Formula  Space group  System  experiment  Theory  Remark  Result
rhombohedral CaAl2As2  No. 166  -  -  PET-OMAD-S (machine-learned potential)  without LO-TO splitting  highest zone-center phonon frequency 409 cm⁻¹
orthorhombic MgZn2SSe2  No. 44  -  -  r2SCAN  -  static dielectric constant 8.3
Al2PSb  R3m  +2.25% uniaxial strain along [0001]  -  MACE-MPA-0 (machine-learned potential)  -  lowest optical phonon at the zone centre (negative if imaginary) 48.41 cm⁻¹
Ti2VRh  P4/mmm  -  -  rSCAN  -  density of states within about 0.2 eV of the Fermi level 0.954 states/eV per atom; mean Fermi velocity 3.441 10⁵ m/s
orthorhombic IrNiSi2  No. 26  -  -  r2SCAN  -  volume 13.1 Å³ per atom
Hf3CP2  Immm  -  -  PBEsol  -  lowest optical phonon at the zone centre (negative if imaginary) 80.23 cm⁻¹
monoclinic SiSe2F5  No. 12  [100], [010] shear strain component = +2.25%  -  r2SCAN+D3(BJ)  -  mean distance to the nearest neighbour 1.841 Å; shortest distance from Se to its first shell of neighbours 2.344 Å; longest distance from Se to its first shell of neighbours 2.730 Å
cubic Nb6RhPt  No. 200  -  -  r2SCAN  -  density of states within about 0.4 eV of the Fermi level 0.955 states/eV per atom; shear modulus (Hill average) 91.16 GPa; Young's modulus (Hill average) 239.7 GPa; highest zone-centre vibration of the computed cell 271.5 cm⁻¹; energy of mixing from Nb3Pt and Nb3Rh in the Pm-3n structure -3.809 meV/atom; Poisson's ratio (Hill average) 0.315
LaPdGe2Si  I4mm  -  -  OFR2  -  volume 19.2 Å³ per atom
Hf3S4Te2  C2/m  +2% biaxial strain in the (100) plane, other dimensions held  -  LDA  -  calculated band gap 0.00 eV
CsSiO6I  P312  -  -  mBEEF  -  mean electron effective mass 0.69 electron masses
MgSn5  Cmmm  -  -  r2SCAN  -  lowest optical phonon at the zone centre (negative if imaginary) -33.38 cm⁻¹
monoclinic Al2S3  No. 12  -  Al2S3 (wurtzite): band gap 4.1 eV (298 K)  HSE06  -  calculated band gap 2.48 eV
tetragonal Sr2Mn2OTe2F2  No. 139  -  -  PBEsol  -  lowest optical phonon at the zone centre (negative if imaginary) 55.21 cm⁻¹
A15 Mo3Ge  -  -  -  LDA  -  volume 14.5 Å³ per atom
Ag4CuAu3Bi4  I-42m  -  -  PBEsol  -  density 12.50 g/cm³; mean distance to the nearest neighbour 2.816 Å; lattice constant a 6.168 Å; lattice constant c 13.42 Å; mean distance from the Bi site to its 9 nearest neighbours 3.034 Å
tetragonal SnZn4Se5  No. 119  -  -  TPSSh  -  calculated smallest direct gap 1.599 eV
hexagonal IrPb  No. 194  -  volume 19.21 Å³/atom (diffraction)  PBEsol  -  volume 20.7 Å³ per atom
Nb3Rh  Pm-3n  +2% biaxial strain in the (111) plane, other dimensions held  -  MS1  -  density of states within about 0.2 eV of the Fermi level 0.670 states/eV per atom; energy relative to the unstrained cell 17.81 meV/atom; mean in-plane stress, positive in tension 8.667 GPa
orthorhombic Li4CuNCl2  No. 71  -  -  HSE06  -  volume 15.6 Å³ per atom
cubic ScTiMn4  No. 216  -  -  r2SCAN+rVV10  doubtful  formation energy -0.02 eV per atom
cubic Co2CuAl  No. 225  -  -  HSEsol  doubtful  shear modulus (Hill average) 69.18 GPa; Young's modulus (Hill average) 174.8 GPa; elastic constant C11 172.7 GPa; elastic constant C12 98.47 GPa; elastic constant C44 104.9 GPa; Poisson's ratio (Hill average) 0.264
rhombohedral CuGaW2O6  No. 146  (0001)-plane biaxial strain: +0.8%  -  r2SCAN  without LO-TO splitting  highest zone-center phonon frequency 665 cm⁻¹
tetragonal AuCu2Zn  No. 139  -  -  r2SCAN+rVV10+SOC  -  formation energy -0.13 eV per atom
triclinic Ta2TiSnS8  No. 2  -  -  rev-vdW-DF2  -  volume 20.9 Å³ per atom
rhombohedral Ba3Y4O9  No. 146  -  -  MACE-MPA-0 (machine-learned potential)  -  formation energy -3.30 eV per atom
CdI2-type HfS2  -  -0.75% axial strain in the [11-20] direction  unstrained HfS2 (P-3m1): band gap 1.96 eV  r2SCANh  -  calculated band gap 1.87 eV
orthorhombic Li2CdCl2Br2  No. 65  -  -  MS1  -  calculated smallest direct gap 3.856 eV
tetragonal Nb3MoRu2  No. 123  -  -  r2SCAN  -  resistivity at 300 K 71.1 μΩ cm
trigonal TiSnPtSe6  No. 156  (0001)-plane biaxial strain: +3.6%  -  HSE06+D3(BJ)  -  volume 22.4 Å³ per atom
cubic LiBa2TiO6  No. 225  -  -  r2SCAN+rVV10  doubtful: a missing or small moment may come from starting with too little spin, or none  formation energy -2.47 eV per atom
hexagonal FeGeN2  No. 194  -  -  PET-OMat-S (machine-learned potential)  -  shear modulus (Hill average) 108.5 GPa; Young's modulus (Hill average) 265.2 GPa; elastic constant C11 236.1 GPa; elastic constant C12 76.28 GPa; elastic constant C13 105.3 GPa; elastic constant C33 466.9 GPa